{"compound": "cubic KTO", "method": "hybrid DFT (HSE06)", "computed direct band gap [eV]": 4.24, "measured": "smallest direct gap 4.35 eV (single crystal, spectroscopic ellipsometry)"}
{"compound": "orthorhombic NaCaYSe₃ (sodium calcium yttrium selenide)", "space_group": "Imm2", "method": "hybrid DFT (HSE06)", "computed direct band gap [eV]": 2.91}
{"compound": "M'-lutetium tantalate", "method": "hybrid DFT (HSE06)", "computed direct band gap [eV]": 6.12}
{"compound": "trigonal CsAlMo₂O₈ (cesium aluminum molybdate)", "space_group": "P3̄", "method": "DFT (r2SCAN)", "computed direct band gap [eV]": 4.64}
{"compound": "orthorhombic IO₂F (iodyl fluoride)", "space_group": "P2₁2₁2₁", "method": "r2SCAN+D4", "computed direct band gap [eV]": 3.59}
{"compound": "CsPbCl3", "space_group": "P4/mbm", "method": "hybrid DFT (HSE06)", "computed direct band gap [eV]": 2.94}
{"compound": "orthorhombic NaMg₂InS₄ (sodium magnesium indium sulfide)", "space_group": "Cmmm", "method": "DFT (r2SCAN)", "computed direct band gap [eV]": 2.62}
{"compound": "orthorhombic NaAuS (sodium gold sulfide)", "space_group": "Cmcm", "method": "hybrid DFT (HSE06)", "computed direct band gap [eV]": 3.25, "mass density [g/cm^3]": 5.81, "formation energy with respect to competing phases [meV atom⁻¹]": 24}
{"compound": "carbon dioxide phase I", "method": "hybrid DFT (HSE06)", "computed direct band gap [eV]": 8.63}
{"compound": "orthorhombic SiAsH", "space_group": "Cmc2₁", "method": "r2SCAN+rVV10", "computed direct band gap [eV]": 2.45}
{"compound": "orthorhombic Na₂TeO₄ (disodium tellurate)", "space_group": "Cmmm", "method": "hybrid DFT (HSE06)", "computed direct band gap [eV]": 3.84}
{"compound": "tetragonal ordered Na₀.₅Li₀.₅Cl", "space_group": "P4/mmm", "method": "r2SCAN+rVV10", "computed direct band gap [eV]": 6.42}
{"compound": "monoclinic BeAs₂O₆", "space_group": "C2", "method": "hybrid DFT (HSE06)", "computed direct band gap [eV]": 5.29}
{"compound": "tetragonal Rb₂CaCl₄ (rubidium calcium chloride)", "space_group": "I4/mmm", "method": "hybrid DFT (HSE06)", "computed direct band gap [eV]": 6.40}
{"compound": "HgF2", "space_group": "Fm-3m", "method": "hybrid DFT (HSE06)", "computed direct band gap [eV]": 2.89}
{"compound": "rhombohedral K₄H₄O", "space_group": "R3m", "method": "hybrid DFT (HSE06)", "computed direct band gap [eV]": 4.37}
{"compound": "BaIn2Br4", "space_group": "Pmmn", "method": "hybrid DFT (HSE06)", "computed direct band gap [eV]": 2.27}
{"compound": "YSBr", "space_group": "Pmmn", "method": "hybrid DFT (HSE06)", "computed direct band gap [eV]": 3.85}
{"compound": "LiCaP", "space_group": "Pnma", "method": "hybrid DFT (HSE06)", "computed direct band gap [eV]": 1.99}
{"compound": "trigonal Cu₂ZrBr₆ (copper zirconium bromide)", "space_group": "P3̄", "method": "hybrid DFT (HSE06)", "computed direct band gap [eV]": 2.75}
{"compound": "monoclinic Li₂NiO₃ (lithium nickel oxide)", "space_group": "C2/m", "method": "hybrid DFT (HSE06)", "computed direct band gap [eV]": 3.19}
{"compound": "monoclinic MoO₂Br₂ (molybdenum dibromide dioxide)", "space_group": "Cc", "method": "hybrid DFT (HSE06)", "computed direct band gap [eV]": 2.14}
{"compound": "Na2O", "space_group": "Fm-3m", "method": "hybrid DFT (HSE06)", "computed direct band gap [eV]": 3.38}
{"compound": "orthorhombic SnAsPS", "space_group": "Pmn2₁", "method": "hybrid DFT (HSE06)", "computed direct band gap [eV]": 1.03}